First-principles data

[AFQMC on cohesion (against r2SCAN+rVV10)] AgCuCl2 [P3m1]: auxiliary-field quantum Monte Carlo correction to the cohesive energy = -0.16 eV atom⁻¹
[GW (G₀W₀@r2SCAN)] magnesium sulfide [P63/mmc, No. 194]: calculated bandgap energy = 4.91 eV
[PBE0] strontium bromide iodide [P4/nmm, No. 129]: calculated smallest valence-to-conduction band separation at the same k-point = 5.45 eV, crystal density = 4.63 g cm⁻³, decomposition energy (negative if stable) = 43 meV/atom; vs experiment: SrIBr (Pnma): optical gap 5.7 eV (78 K)
[r2SCAN] trivanadium heptoxide [C2, No. 5]: mean atomic volume = 29.3 Å³/atom
[r2SCAN] CaMn2N2 [Imm2, No. 44]: E_f = -0.62 eV atom⁻¹
[r2SCAN] NaTlF2 [Pbcm, No. 57]: magnetic moment = 0.00 μB/atom
[r2SCAN] TlMnCrSe3 [Cmcm, No. 63]: E_f = -0.74 eV atom⁻¹
[r2SCAN] Ta2VCoB4 [Amm2, No. 38]: maximum local moment m_max = 1.39 Bohr magnetons, μ0M = 0.00 T, spin polarization ratio at the Fermi energy (absolute value) = 0.0 %, energy by which FM order is favored over the best competing order = -33 meV per magnetic atom
[r2SCAN] ZnReN2 [P63/mmc, No. 194]: E_f = 0.09 eV atom⁻¹
[r2SCAN] KN(NH2) [C2/m, No. 12]: mean atomic volume = 16.0 Å³/atom
[scattering in proportion to the density of states in r2SCAN with spin-orbit coupling] AgHgAsTe3 [Cc, No. 9], temperature: 300, doping: 20: thermoelectric power for 10²⁰ electrons/cm³ at 300 K assuming a relaxation time inversely proportional to the density of states = -46 μV/K, S (p = 10²⁰ cm⁻³, T = 300 K, τ⁻¹ ∝ DOS) = 26 μV/K
[r2SCAN] FeVF6 [R-3, No. 148]: crystal density = 3.65 g cm⁻³, E_coh = 4.78 eV atom⁻¹